corundum-type gallium sesquioxide; WC (remark: doubtful: the pseudopotential, basis or grid may have caused an error); relative total energy (C2/m phase taken as zero): -12.00 meV per atom
hexagonal AlBAs2 [P-6m2, #187]; LDA; average DOS within approximately ±0.2 eV of the Fermi level: 0.072 states/eV per atom
PbSi2C3 [Imm2], +1.6% uniaxial strain along [010]; mBJ; average electron effective mass: 0.33 m_0
tetragonal Ca4PSbO [I4mm, #107], (001) in-plane biaxial strain of +1.6%, no out-of-plane cell relaxation; SevenNet-l3i5 (machine-learned potential); strain energy Es: 5.217 meV per atom; average of the two in-plane principal stresses (tension taken as positive): 2.058 GPa
orthorhombic NiFeCa2O5 [Ima2, #46]; PBE+U; net spin moment: 0.67 μ_B/atom
hexagonal TiSiC2 [P6_3mc, #186], ε_biax = +2% in the (0001) plane; PET-OMAD-S (machine-learned potential); frequency of the lowest Γ-point optical mode (negative values denote imaginary frequencies): 114.4 cm^-1
tetragonal InAuK2I6 [P4/mmm, #123], pressurized to 6 GPa; PBE+D3(BJ); computed VBM–CBM gap: 0.00 eV
rhombohedral Ru4Ge3Si [R3, #146]; PBE (remark: doubtful: the gap is so narrow that the bands may be crossed or inverted); computed VBM–CBM gap: 0.13 eV
1T-hafnium(IV) sulfide [P-3m1, #164]; LDA (remark: without LO-TO splitting); ω_max(Γ): 334 cm^-1; vs experiment: highest zone-centre phonon 340.2 cm⁻¹ (1T, 300 K, Raman scattering)
tetragonal Al3RuEu [P4/mmm, #123]; PBE+U; net spin moment: 0.47 μ_B/atom
ZrNb2CN2 [I4/mmm], -1.5% biaxial strain in the (110) plane; MACE-MPA-0 (machine-learned potential); average volume per atom: 11.4 Å3/atom
hexagonal PbInSi [P6_3/mmc, #194], pressurized to 0.5 GPa; r2SCAN; average DOS within approximately ±0.2 eV of the Fermi level: 0.415 states/eV per atom
hexagonal Ni4FeLa [P-6m2, #187], ε_biax = +2.4% in the (11-20) plane; PBEsol; relative change in the (11-20) interplanar spacing: -2.232 %
corundum-type dititanium trioxide [R-3c, #167], uniaxial strain ∥ [0001]: +1%; PBEsol; average volume per atom: 10.2 Å3/atom; vs experiment: unstrained Ti2O3 (R-3c): volume 10.53 Å³/atom (diffraction)
TiBr2, sheet, -1.2% uniaxial strain along a shortest lattice vector; r2SCAN+rVV10; computed minimum direct band gap: 0.546 eV
tetragonal Sr2NaCBr [P4mm, #99]; PBE; formation energy from the elements: -0.23 eV/atom
rutile SnO2 [P42/mnm]; PBE; average electron effective mass: 0.19 m_0; vs experiment: electron mass 0.3 m_e (density-of-states)
monoclinic In6PAs5 [Cm, #8], ε_biax = -3% in the (100) plane; PBEsol; strain energy Es: 12.46 meV per atom; average of the two in-plane principal stresses (tension taken as positive): -2.490 GPa
rhombohedral YLa [R-3m, #166]; PET-OMat-S (machine-learned potential); average volume per atom: 34.5 Å3/atom
Sb2TaNbS8, sheet, -1% biaxial strain in its plane; PBE; computed VBM–CBM gap: 0.00 eV
tetragonal Ni2CoSi6 [I4/mmm, #139], +2.25% shear, axes [001] and [100]; GFN1-xTB (tight binding); strain energy Es: 0.971 meV per atom; shear stress σs: 0.936 GPa
demicheleite-(Br) (bismuth thiobromide), uniaxial strain ∥ [001]: +1.2%; PET-OMAD-S+D3(BJ) (machine-learned potential); average volume per atom: 25.0 Å3/atom; vs experiment: unstrained BiSBr (Pnma): volume 26.00 Å³/atom (diffraction)
monoclinic PtIrGeSi [Pm, #6], (001) in-plane biaxial strain of +3.6%, no out-of-plane cell relaxation; PBE; computed VBM–CBM gap: 0.00 eV
Ta2WMo2 [I4mm], +1.5% biaxial strain in the (001) plane; r2SCAN; average DOS within approximately ±0.2 eV of the Fermi level: 0.498 states/eV per atom
orthorhombic BiCuH4 [Cmmm, #65], pressurized to 1 GPa; PBE+D3(BJ); lattice parameter along the a axis: 6.189 Å; lattice parameter b: 6.827 Å; c-axis length: 3.056 Å; mass density: 7.114 g/cm^3; average nearest-neighbor distance ⟨dNN⟩: 1.765 Å; minimum distance from H to its nearest neighbors: 1.615 Å
rhombohedral ZnHgSe2 [R3m, #160], ε_biax = +2% in the (0001) plane; PET-OMat-S (machine-learned potential) (remark: without LO-TO splitting); ω_max(Γ): 193 cm^-1
SnSi3O8 [C2]; rigid-ion Morse (force field); average volume per atom: 14.8 Å3/atom
monoclinic SnSiO4 [P2, #3]; BLYP; average volume per atom: 17.9 Å3/atom
tetragonal GaYSrO4 [I4mm, #107], pressurized to 16 GPa; PET-MAD-S 1.6 (machine-learned potential); average volume per atom: 11.5 Å3/atom
In4As3P [P-43m], +2.25% uniaxial strain along [001]; revTPSS; computed VBM–CBM gap: 0.00 eV
10H-zinc monosulfide, uniaxial [0001] strain of +4.5%, laterally clamped; LDA; strain energy Es: 17.22 meV per atom; uniaxial stress (+ tensile, − compressive): 6.290 GPa
Pb2ZrTiO6 [P4mm], +0.8% biaxial strain in the (001) plane; PBEsol; average volume per atom: 13.5 Å3/atom